{"formula": "rhombohedral Pd3Ni4", "sg": "R-3m", "case": "FM", "xc": "DFT (PBE)", "volume [Å3/atom]": 13.0}
{"formula": "GeSiSb2O", "sg": "Cc", "xc": "PET-OMat-S (machine-learned potential)", "volume [Å3/atom]": 25.6}
{"formula": "cubic Te", "sg": "Pm-3m", "case": "-1.5% equibiaxial strain in (110)", "xc": "MS2", "volume [Å3/atom]": 30.4, "lab value": "unstrained Te (P3121): volume 34.00 Å³/atom (diffraction)"}
{"formula": "cubic TiSiO4", "sg": "F-43m", "xc": "PBE+U", "volume [Å3/atom]": 21.1}
{"formula": "Mg5STe4", "sg": "R3m", "xc": "DFT-LDA", "volume [Å3/atom]": 30.8}
{"formula": "orthorhombic TiSn3O8", "sg": "C222", "xc": "DFT (PBE)", "volume [Å3/atom]": 13.7}
{"formula": "hexagonal YPdAl", "sg": "P-62m", "xc": "DFT (PBEsol)", "volume [Å3/atom]": 19.3}
{"formula": "cubic CdZnIn4O8", "sg": "F-43m", "case": "-0.75% axial strain in the [001] direction", "xc": "MACE-MPA-0 (machine-learned potential)", "volume [Å3/atom]": 13.8}
{"formula": "trigonal SrZrCO", "sg": "P3m1", "xc": "MACE-MPA-0 (machine-learned potential)", "volume [Å3/atom]": 19.0}
{"formula": "hexagonal Ti5Ge3", "sg": "P63/mcm", "case": "-3% equibiaxial strain in (11-20)", "xc": "DFT (PBEsol)", "volume [Å3/atom]": 15.1, "lab value": "unstrained Ti5Ge3 (P63/mcm): volume 16.06 Å³/atom (diffraction)"}
{"formula": "Ni2Sn", "sg": "P63/mmc", "xc": "LAK", "volume [Å3/atom]": 14.3}
{"formula": "GeTiO3", "sg": "Pm-3m", "xc": "vdW-DF-cx", "volume [Å3/atom]": 11.5}